| Crystal | Symmetry | System | Method | Result | measured |
|---|---|---|---|---|---|
| cotunnite-type calcium hydride | Pnma | [001], [100] shear strain component = +2.25% | vdW-DF-C09 | energy relative to the unstrained cell 0.717 meV/atom; shear stress 0.888 GPa | - |
| orthorhombic nickel germanide | Pnma | - | PET-OMat-S (machine-learned potential) | volume 14 Å³ per atom | volume 13.40 Å³/atom (diffraction) |